DFT results

1. tetragonal AuBr (gold monobromide) (P42/ncm): PBE+D3 average volume per atom 26.3 Å3/atom [expt.: volume = 28.02 Å³/atom (diffraction)]